Calculated properties

crystal; lab value; method; volume [Å³/atom]
wurtzite GaAs; GaAs (F-43m): volume = 22.59 Å³/atom (diffraction); PBEsol+D3(BJ); 22.4